Computed values

Q: What does DFT-r2SCAN give for monoclinic SrNi<sub>2</sub> (No. 12)?
A: The volume is 19.3 Å3/atom.

Task: estimate the DFT-r2SCAN result for orthorhombic YPd<sub>6</sub>Cu<sub>5</sub> (No. 65).
Answer: volume 14.4 Å3/atom

Experimentally, C4H10N4O2 (P21/c) has a volume of 8.16 Å³/atom (173 K, diffraction).
Q: What does r²SCAN+rVV10 give for C4H10N4O2 (P21/c)?
A: The volume is 7.7 Å3/atom.

Task: estimate the DFT-r2SCAN result for orthorhombic RbCaZnF<sub>6</sub> (No. 74).
Answer: volume 15.2 Å3/atom

Task: estimate the DFT-r2SCAN result for cubic Cr<sub>4</sub>Al<sub>13</sub>Ge<sub>4</sub> (No. 216).
Answer: volume 15.7 Å3/atom

Q: What does DFT-r2SCAN give for rhombohedral Sr<sub>3</sub>Ca<sub>2</sub> (No. 166)?
A: The volume is 51.3 Å3/atom.

Q: What does DFT-r2SCAN give for Y3ONTe2 (Pnma)?
A: The volume is 23.4 Å3/atom.

Task: estimate the DFT-r2SCAN result for cubic Ni<sub>9</sub>S<sub>8</sub> (No. 225).
Answer: volume 14.7 Å3/atom

Q: What does r²SCAN+U+rVV10 give for Cs<sub>2</sub>AgCrCl<sub>6</sub> double perovskite (No. 225)?
A: The volume is 26.1 Å3/atom.

Task: estimate the r²SCAN+rVV10 result for orthorhombic La<sub>2</sub>Se<sub>2</sub>S (No. 72).
Answer: volume 29.0 Å3/atom

Task: estimate the r²SCAN+U result for NiAl2TeO6 (C2/c).
Answer: volume 11.4 Å3/atom

Q: What does DFT-r2SCAN give for Y5Mg2Ni2 (Cmce)?
A: The volume is 25.6 Å3/atom.

Q: What does DFT-r2SCAN give for orthorhombic BiCu<sub>5</sub>S<sub>4</sub> (No. 59)?
A: The volume is 18.5 Å3/atom.

Task: estimate the r²SCAN+rVV10 result for monoclinic CsAuSiS<sub>3</sub> (No. 12).
Answer: volume 28.0 Å3/atom

Experiment gives BaNiGe (Pnma) a volume of 25.03 Å³/atom (293 K, diffraction).
Q: What does DFT-r2SCAN give for cubic BaNiGe (No. 198)?
A: The volume is 23.6 Å3/atom.

Measurements on CuInS2 (I-42d) find a volume of 21.22 Å³/atom (diffraction).
Q: What does DFT-r2SCAN give for CuInS2 (Pnma)?
A: The volume is 19.5 Å3/atom.

Task: estimate the r²SCAN+U+rVV10 result for trigonal Cs<sub>3</sub>Ag<sub>2</sub>MnCl<sub>8</sub> (No. 164).
Answer: volume 30.5 Å3/atom

Q: What does r²SCAN+rVV10 give for monoclinic Li<sub>2</sub>CdPuCl<sub>8</sub> (No. 10)?
A: The volume is 23.9 Å3/atom.

Experimentally, Ni2TiSn (Fm-3m) has a volume of 14.11 Å³/atom (diffraction).
Q: What does DFT-r2SCAN give for cubic Ni<sub>2</sub>TiSn (No. 225)?
A: The volume is 13.9 Å3/atom.

Q: What does DFT-r2SCAN give for rhombohedral La<sub>3</sub>YTi<sub>4</sub>O<sub>14</sub> (No. 166)?
A: The volume is 12.6 Å3/atom.

Q: What does DFT-r2SCAN give for orthorhombic Ta<sub>4</sub>V<sub>2</sub>Si<sub>5</sub> (No. 72)?
A: The volume is 14.4 Å3/atom.

Q: What does DFT-r2SCAN give for hexagonal SrYNi<sub>2</sub>P<sub>2</sub> (No. 194)?
A: The volume is 18.3 Å3/atom.

Task: estimate the DFT-r2SCAN result for tetragonal ZrTiBi (No. 129).
Answer: volume 21.8 Å3/atom

Task: estimate the r²SCAN+rVV10 result for orthorhombic Ce₂NSBr₂ (Pmc2₁, no. 26).
Answer: volume 25.4 Å3/atom